First-principles data

formula & space group & case & lab value & method & computed bandgap energy [eV] \\
\hline
V2Mn & I4/mmm, No. 139 & - & - & r2SCAN & 0.00 \\
ordered AlP0.25As0.75 & R3m, No. 160 & P = 6 GPa & - & LDA & 1.19 \\
2H-ScCuO2 & P63/mmc, No. 194 & -2% [0001] uniaxial strain & unstrained ScCuO2 (phase not stated): band gap = 3.5 eV & DD-r²SCANH & 4.08 \\
Ir2CoNi & C2/m, No. 12 & - & - & r2SCAN & 0.00 \\
LaYV2O8 & I-4m2 & - & - & r²SCAN+D3(BJ) & 3.39 \\
CrFe4Cu & F-43m, No. 216 & - & - & PBEsol+DMFT & 0.00 \\
BaTa2O6 & P-31m & - & BaTa2O6 (orthorhombic): band gap = 4.1 eV & PBEsol & 4.32 \\
LaZnSi & Pmmm, No. 47 & - & - & r²SCAN+D3(BJ) & 0.00 \\
Cr2MoRh9 & P-3m1 & - & - & PBEsol & 0.00 \\
RbHS (rubidium hydrosulfide) & P21/m, No. 11 & - & - & PBEsol & 3.04 \\
stannite Cu2HgGeS4 & I-42m, No. 121 & -2.25% [110] uniaxial strain, lateral dimensions fixed & unstrained Cu2HgGeS4 (high-temperature orthorhombic, Pmn21): band gap = 1.6 eV & r2SCAN & 0.40 \\
Au2AlBSe4 & I-4, No. 82 & - & - & HSE06 & 1.30 \\
Pb2SeTe & P4/nmm & - & PbSe0.5Te0.5 (alloy, Fm-3m): band gap = 0.3 eV (300 K, optical gap) & HSE06 & 0.83 \\
Li2ZnCl4 (lithium tetrachlorozincate) & P-42m, No. 111 & - & - & DD-r²SCANH+SOC & 8.29 \\
Ga2AlBN4 & R3m, No. 160 & - & - & LDA & 2.90 \\
Cs2SiCl4Br2 & I4/mmm, No. 139 & - & - & RS-DDH & 5.69 \\